{"compound": "intermetallic Rh4PtNi", "space_group": "No. 6", "method": "DFT (PBEsol)", "density of electronic states g(E) within roughly 0.4 eV on either side of the Fermi level [states/eV per atom]": 1.710, "near-E_F spin polarization [%]": -6.47, "maximum site-projected spin moment [μB]": 0.718}
{"compound": "CrTe2 (chromium ditelluride)", "space_group": "No. 58", "method": "OFR2", "remark": "not the ground state", "net spin moment [μB/atom]": 0.00, "experimental value": "CrTe2 (P-3m1): saturation moment per atom = 0.7 μB (magnetisation)"}
{"compound": "CuBa2Si2O7", "space_group": "No. 113", "system": "at 2 GPa", "method": "r2SCAN0", "net spin moment [μB/atom]": 0.08}
{"compound": "Sc10Sb3P5Te2", "space_group": "Amm2", "method": "MACE-MPA-0 (machine-learned potential)", "formation energy per atom [eV/atom]": -1.20}
{"compound": "intermetallic FePtPd3Ni3", "space_group": "No. 25", "method": "r2SCAN meta-GGA", "computed band gap E_g [eV]": 0.00}
{"compound": "Be4CdZn2STe6", "space_group": "No. 8", "method": "PET-MAD-S 1.6 (machine-learned potential)", "compression modulus [GPa]": 53}
{"compound": "intermetallic Mn3Al5", "space_group": "No. 65", "system": "-1.5% biaxial strain in the (001) plane", "method": "DFT (PBEsol)", "net spin moment [μB/atom]": 0.00}
{"compound": "Ga2NiCo2IrFe2", "space_group": "No. 115", "method": "DFT (PBEsol)", "remark": "without LO-TO splitting", "maximum zone-center phonon frequency (no LO-TO splitting) [cm^-1]": 275}
{"compound": "TiTaO4", "space_group": "P21/c", "method": "r2SCAN meta-GGA", "formation energy per atom [eV/atom]": -3.16}
{"compound": "intermetallic Sc2TaFe", "space_group": "No. 44", "method": "r2SCAN+rVV10", "computed band gap E_g [eV]": 0.00}
{"compound": "C10H10Au2Cl2N2S2", "space_group": "No. 2", "method": "HSE06+D3", "computed lowest direct band-gap energy E_dir [eV]": 3.124}
{"compound": "1T-niobium disulfide", "system": "+1.2% uniaxial strain along [1-100]", "method": "rev-vdW-DF2", "density of electronic states g(E) within roughly 0.2 eV on either side of the Fermi level [states/eV per atom]": 0.593, "average electron speed at the Fermi level [10⁵ m/s]": 4.497, "energy difference ΔE with respect to the unstrained lattice [meV per atom]": 1.158, "uniaxial stress σ (positive in tension) [GPa]": 1.712}
{"compound": "B20 CoGe", "space_group": "P213", "system": "+1.5% biaxial strain in the (111) plane", "method": "optPBE-vdW", "energy difference ΔE with respect to the unstrained lattice [meV per atom]": 4.466, "avg. in-plane stress (+ = tension) [GPa]": 3.769}
{"compound": "intermetallic CoPtRh3Al3", "space_group": "No. 99", "method": "DFT (PBEsol)", "compression modulus [GPa]": 221}
{"compound": "HfLuNO2", "space_group": "No. 74", "method": "r2SCAN meta-GGA", "computed band gap E_g [eV]": 1.19}
{"compound": "HfZr3O8 (hafnium zirconium oxide)", "space_group": "No. 166", "method": "MACE-MPA-0 (machine-learned potential)", "volume per atom [Å³ per atom]": 11.3}